formula & space group & case & functional & result & experimental value \\
\hline
rhombohedral PbCsF$_{3}$ & - & - & r2SCAN+rVV10 & volume 21.4 Å^3/atom & volume 21.84 Å³/atom (diffraction) \\
Tl2SnS3 & P21/m & - & r2SCAN+rVV10 & E$_{form}$ -0.51 eV atom⁻¹ & - \\
cubic CoFeTiGe & F$\bar{4}$3m, #216 & double counting: fixed, kelvin: 600 & PBEsol+DMFT at 600 K with a fixed double counting, paramagnetic & DMFT spectral gap in the paramagnetic state 0.0 eV; effective mass enhancement from dynamical mean-field theory 2.0; Sommerfeld coefficient γ per formula unit from DMFT 29.1 mJ/(mol K²); max. long-lived local moment m$_{z}$ (DMFT, PM phase) 0.7 μ_B; largest equal-time local moment ⟨m_z²⟩^(1/2) from dynamical mean-field theory (DMFT) 1.76 μ_B & - \\
orthorhombic AlVB & Cmcm, #63 & - & DFT (PBE) & modulus of rigidity (G) 133.6 GPa; Young's modulus 319 GPa & - \\
AcHfF7 & R3 & - & r2SCAN meta-GGA & calculated energy gap 8.01 eV & - \\
rhombohedral Bi$_{2}$PbMg$_{5}$ & R$\bar{3}$m, #166 & - & PET-OMAD & thermal pressure coefficient at 300 K from a machine-learning potential 2.05 MPa/K & - \\
Tl3Cu2O4Br & P4/mmm & - & r2SCAN+rVV10 & density ρ 8.90 g/cm^3; E$_{compound}$ − E$_{competing}$ phases 75 meV per atom; atomisation energy per atom 3.57 eV atom⁻¹ & - \\
P4TeS4 & P-1 & - & r2SCAN+D4 & E$_{form}$ -0.09 eV atom⁻¹ & - \\